Computed values

crystal	symmetry	system	expt.	theory	computed VBM–CBM gap [eV]
TaIrRh	P63/mmc	(10-10) surface, 3.8 Å film	-	r2SCAN meta-GGA	0.00
trigonal YSc2S3 (yttrium scandium sulfide)	P-3m1, No. 164	(10-10) facet, 6.4 Å thick film	-	HSEsol+SOC	0.00
MgHg2MnTe4	P-4m2	-	-	r²SCAN+rVV10	0.51
tetragonal intermetallic Nb4VRu	P4/mmm, No. 123	(110) facet, 11.2 Å thick film	-	r2SCAN meta-GGA	0.00
rhombohedral potassium hexafluoroarsenate	R-3m, No. 166	-	-	HISS	9.36
rhombohedral intermetallic Sc4Au3In	R-3m, No. 166	(11-20) facet, 7.2 Å thick film	-	HSE06 hybrid DFT	0.00
tetragonal TiSr2O3F2	P4/nmm, No. 129	-	band gap 3.36 eV (powder, 295 K, diffuse reflectance)	HSE06 hybrid DFT	3.97
orthorhombic intermetallic AuSn	Pnma, No. 62	-	AuSn (B8_1, P63/mmc): band gap 0 eV (a metal, no gap)	HSEsol	0.00
rhombohedral intermetallic CoCuSn4	R-3m, No. 166	-	-	PBEsol+DMFT	0.00
hexagonal WRuB4 (tungsten ruthenium boride)	P-6m2, No. 187	(11-20) facet, 7.3 Å thick film	-	GGA-PBEsol	0.00
monoclinic lithium monophosphide	P2_1/c, No. 14	(010) facet, 7.4 Å thick film	-	r²SCAN+rVV10	0.00
triclinic AuAsTe	P-1, No. 2	(100) facet, 11.8 Å thick film	-	GGA-PBEsol	0.00
ZrRuIrAl	F-43m	(110) surface, 8.8 Å film	-	DFT-LDA	0.00
SrPd2GaSi	P4/nmm	(100) surface, 8.6 Å film	-	HSE06 hybrid DFT	0.00
orthorhombic MgCu2SnSe4 (magnesium copper tin selenide)	Pmn2_1, No. 31	(110) facet, 10.6 Å thick film	-	optB88-vdW	0.69
IrCo5	Cm	-	-	HSE06 hybrid DFT	0.00